Simulation summary

Compound & Space group & measured & Functional & ΔH$_f$ [eV per atom] \\
\hline
KSi2P3 & C2/c & - & DFT (r2SCAN) & -0.44 \\
pyrochlore yttrium dititanate & - & formation enthalpy -3874 kJ/mol (298 K) & B3LYP & -3.68 \\
Sr$_2$Bi$_2$O$_5$ & Pnma & - & HSE06, corrected for spin-orbit coupling & -1.88 \\
rock-salt LaSb & Fm-3m & formation enthalpy -261.1 kJ/mol (300 K, direct-reaction isoperibol calorimetry) & BEEF-vdW & -1.26 \\
c-indium(III) oxide & - & formation enthalpy -925.79 kJ/mol (cubic, 298.15 K) & PBE+D3 & -1.63 \\
rock-salt YS & Fm-3m & - & revTPSS & -2.16 \\
BeAlSiO$_4$(OH) & P2$_1$/c & formation enthalpy -2533 kJ/mol (euclase, 298 K) & optB88-vdW & -2.79 \\
zirconium dodecaboride (ZrB$_{12}$) & Fm-3m & - & B3LYP & -0.20 \\
LaAuSb$_2$ & P4/nmm & - & LAK & -0.74 \\
gallium(III) phosphide (GaP) & - & formation enthalpy -102.5 kJ/mol (zincblende, 300 K) & BEEF-vdW, with its ensemble's spread & -0.44 \\
tetragonal FeTe & P4/nmm & - & DFT (r2SCAN) & -0.13 \\
chalcopyrite AgFeSe$_2$ & - & - & BLYP & -0.28 \\
body-centered tetragonal niobium dioxide & I4$_1$/a & formation enthalpy -795.91 kJ/mol (298 K) & DFT (PBE) & -2.53 \\
Heusler Ni$_2$TaAl & - & - & BEEF-vdW & -0.46 \\
rock-salt hafnium mononitride & - & formation enthalpy -88.24 kcal/mol, or -1.913 eV/atom (cubic) & rVV10 & -1.71 \\
defect stannite HgIn$_2$Te$_4$ & - & - & vdW-DF2 & -0.25 \\
delafossite AgInO2 & R-3m & - & LAK & -1.39 \\
cubic boron arsenide & - & - & DFT (r2SCAN) & -0.10 \\
lithium calcium aluminum fluoride (LiCaAlF$_6$) & P-31c & - & PBE0 & -3.75 \\
tetragonal zircon BVO & I4$_1$/amd & - & LAK & -2.16 \\
HoRh2 & Fd-3m & - & DFT (PBEsol) & -0.75 \\
D022 titanium trialuminide & I4/mmm & formation enthalpy -34 kcal/mol & revPBE & -0.39 \\
alpha-manganese molybdate & C2/m & formation enthalpy -284.8 kcal/mol (298 K, solution calorimetry) & HSEsol & -2.05 \\
thallous oxide (Tl$_2$O) & R-3m & formation enthalpy -175.31 kJ/mol & r2SCAN+rVV10 & -0.68 \\
Sm2Ti2O5S2 & I4/mmm & - & DFT (PBE) & -2.89 \\
L12 LuPt$_3$ & - & - & MS2 & -1.02 \\
α-NaVO3 & C2/c & formation enthalpy -2.379 eV/atom (298 K) & revPBE+D3 & -2.22 \\
galenobismutite (PbBi$_2$S$_4$) & - & - & revTPSS & -0.45 \\
RbTbSe$_2$ & R-3m & - & PBE0 & -1.98 \\
low-barium disilicate & - & formation enthalpy -585.5 kcal/mol (298 K) & DFT (r2SCAN) & -3.17 \\
YbIn3 & Pm-3m & - & hybrid DFT (HSE06) & -0.37 \\
cubic Laves phase YRh$_2$ & - & formation enthalpy -196.2 kJ/mol, or -0.6778 eV/atom (powder, direct synthesis calorimetry at 1473 K) & r2SCAN+D4 & -0.76 \\